DFT results

Formula; Symmetry; System; Method; Remark; Result; observed
Sr2PtH6; Cmce; -; PBEsol; -; volume 12 A^3/atom; -
L10 NiFe; P4/mmm; As replacing Fe (As_Fe), 1 in 16; r²SCAN; -; "a-axis length 2.526 Å; cell length c 3.529 Å; mean dopant-site bond length (CN = 12) 2.531 Å; relative change in volume per atom 0.823 %"; -
Al2MnWO8(100); Cmmm; 9.3 Å film; AM05; -; largest on-site spin moment 3.574 μ_B; -
Ca2Zn2CuAl; Cmcm; -; r²SCAN; doubtful; enthalpy of mixing ΔH_mix from the P63/mmc end members Ca2Zn3Al and Ca2Cu3Al 1.751 meV per atom; -
YScMn2CSi2; Cm; -; r²SCAN; -; "a-axis length 10.41 Å; lattice parameter b 3.737 Å; cell length c 6.765 Å; volumetric mass density 4.921 g/cm3; average nearest-neighbor distance 2.168 Å; β angle of the conventional unit cell 126.9 °"; -
Mg5Ta3N8; R-3m; neutral O interstitial, 32-atom cell, from the pure elements; BEEF-vdW; doubtful: it includes the strain energy of another functional's geometry; energy of formation 1.4 eV; -
Ca2IrB; R3m; Ga replacing B (Ga_B), 1 in 13; r2SCAN+SOC; doubtful: it includes the strain energy of another functional's geometry; energy of substitution -0.5 eV; -
epsilon-gallium selenide; -; Ir replacing Se (Ir_Se) (site 2 of 2), 6.25% Ir; rev-vdW-DF2; -; "calculated largest gap near EF 0.361 eV; calculated energy gap between occupied and unoccupied states 0.000 eV"; undoped GaSe (P-6m2): band gap = 2.0 eV (300 K)
Ti3RuZn2; -; (101) film, about 9 Å thick ({310} on the underlying cubic axes), with Zr for the outermost Ti; HSE06; -; calculated Eg 0.0 eV; -
wurtz-stannite Ag2CdSiS4; -; Pt replacing Cd (Pt_Cd), 1 in 4; BEEF-vdW; doubtful: it includes the strain energy of another functional's geometry; energy of substitution 2.3 eV; -
TaV5W4; P4/mmm; (101) surface, 9.0 Å film; r²SCAN; -; density of states within about 0.2 eV of the Fermi energy 0.951 states/eV per atom; -
cesium tetrachloroaluminate(100); Pnma; 11.6 Å film; HSE06; -; surface formation energy 0.1 J m⁻²; -
Mg2Ir3Sb(10-10); P-3m1; 15.3 Å film; HISS; -; calculated Eg 0.0 eV; -
In4Al3P2As5; P1; S substituting for As (site 2 of 5), 1 in 10; r²SCAN; doubtful; energy of substitution 0.2 eV; -
Fe2CoNi3(010); Cmmm; 15.7 Å film; r2SCAN+rVV10; -; magnetic moment per atom 1.7 μ_B/atom; -
MnPt4Co3Ni; Imm2; -; SevenNet-0 (machine-learned potential); -; volume 13 A^3/atom; -